Simulation summary

YVO₃ in Pm3̄m / r2SCAN (remark: not the ground state) / N(E) within ~0.2 eV of E_F 0.616 states/eV per atom / degree of spin polarisation around E_F 96.46 % / highest spin moment of any atom 1.367 μB; vs measured: YVO3 (low-temperature perovskite phase (below 75 K), Pnma): ordered moment = 1.72 μB (single crystal, for V, neutron diffraction magnetic refinement)
Yb in Fm-3m / PBE (remark: doubtful) / N(E) within ~0.2 eV of E_F 2.578 states/eV per atom / mean magnitude of the group velocity on the Fermi surface 1.178 10⁵ m/s / ΔE vs. BCC 17.40 meV atom⁻¹
Au2NiAg in F-43m, on the lattice of Cu2NiAg / r2SCAN / N(E) within ~0.2 eV of E_F 0.340 states/eV per atom / mean magnitude of the group velocity on the Fermi surface 8.266 10⁵ m/s / highest spin moment of any atom 0.000 μB
FeNi in R3̄m / revTPSS / N(E) within ~0.2 eV of E_F 0.924 states/eV per atom / mean magnitude of the group velocity on the Fermi surface 3.459 10⁵ m/s / degree of spin polarisation around E_F -65.96 % / highest spin moment of any atom 2.623 μB; vs measured: Fe0.5Ni0.5 (alloy, Fm-3m): ordered moment = 2.54 μB (single crystal, for Fe, 300 K, disordered, neutron scattering)
VN in P6₃/mmc, under biaxial strain of -1% in the (0001) plane / RPBE / N(E) within ~0.2 eV of E_F 0.342 states/eV per atom / mean magnitude of the group velocity on the Fermi surface 2.762 10⁵ m/s
Be₂Sc in Fd3̄m, under 9 GPa / PBEsol (remark: doubtful) / N(E) within ~0.2 eV of E_F 0.551 states/eV per atom
Ca₂TiNbO₆ in P4/mmm, lattice parameters set to Sr₂TiNbO₆ values / PBE / N(E) within ~0.2 eV of E_F 0.206 states/eV per atom
RuMoGeSi3 in P4mm / LDA / N(E) within ~0.2 eV of E_F 0.465 states/eV per atom
MAX-phase Ti₂AlN, -2.4% equibiaxial strain in (0001), other strain components zero / PBE / N(E) within ~0.2 eV of E_F 0.453 states/eV per atom / strain energy 19.12 meV atom⁻¹ / half-trace of the in-plane stress tensor (compression negative) -10.20 GPa
W₄CS in I4̄m2 / LAK / N(E) within ~0.2 eV of E_F 0.542 states/eV per atom
Sr₂RuNbO₆ in C2/m, +2% strain along the [010] axis, no transverse cell relaxation / PBE / N(E) within ~0.2 eV of E_F 0.318 states/eV per atom / degree of spin polarisation around E_F -83.89 % / highest spin moment of any atom 0.800 μB
C40 TaGe₂, +1.5% [0001] uniaxial strain / PBEsol / N(E) within ~0.2 eV of E_F 0.404 states/eV per atom / uniaxial tensile stress (negative in compression) 5.721 GPa
rock-salt NbC in Fm3̄m / PBE / N(E) within ~0.2 eV of E_F 0.371 states/eV per atom / mean magnitude of the group velocity on the Fermi surface 8.026 10⁵ m/s
AlB2-type YSi₂ / LDA / N(E) within ~0.2 eV of E_F 0.612 states/eV per atom / mean magnitude of the group velocity on the Fermi surface 6.656 10⁵ m/s
CsCu₄Se₃ in P4/mmm / PW91 / N(E) within ~0.2 eV of E_F 0.455 states/eV per atom
Fe₃Ni₅Zn₂ in P4/mmm, +1.5% equibiaxial strain in (001), other strain components zero / PBE / N(E) within ~0.2 eV of E_F 0.630 states/eV per atom / degree of spin polarisation around E_F -42.42 % / highest spin moment of any atom 2.730 μB / strain energy 5.083 meV atom⁻¹ / half-trace of the in-plane stress tensor (compression negative) 4.939 GPa
PdReS2Se2 in P3m1 / r2SCAN / N(E) within ~0.2 eV of E_F 0.564 states/eV per atom / degree of spin polarisation around E_F 49.19 % / highest spin moment of any atom 1.152 μB
Li₂NbOsS₆ in R3̄, under 6 GPa / LDA / N(E) within ~0.2 eV of E_F 0.670 states/eV per atom
Ti₂Sn in P6₃/mmc / revPBE (remark: doubtful) / N(E) within ~0.2 eV of E_F 0.534 states/eV per atom
Fe₅W₃ in Im3̄m, lattice parameters set to Mo₅W₃ values / BLYP / N(E) within ~0.2 eV of E_F 1.003 states/eV per atom / degree of spin polarisation around E_F 30.57 % / highest spin moment of any atom 2.797 μB
PtNiSi in F4̄3m / rSCAN / N(E) within ~0.2 eV of E_F 0.569 states/eV per atom / mean magnitude of the group velocity on the Fermi surface 7.168 10⁵ m/s
Ba3Mg2Bi3 in P-4m2, at 3 GPa / PBE (remark: doubtful: the average over energy may be far from the value at the Fermi level itself, and can even change the other way) / N(E) within ~0.2 eV of E_F 0.353 states/eV per atom
SrCaHfBiO₆ in F4̄3m / r2SCAN / N(E) within ~0.2 eV of E_F 0.215 states/eV per atom
TaRu₂N₃ in P3̄m1, under 9 GPa / r2SCAN (remark: doubtful) / N(E) within ~0.2 eV of E_F 0.216 states/eV per atom